First-principles data

zinc-blende BeTe by DFT (r2SCAN) => bulk modulus B 59 GPa; vs observed: bulk modulus 66.8 GPa (zinc blende (B3), powder, 300 K)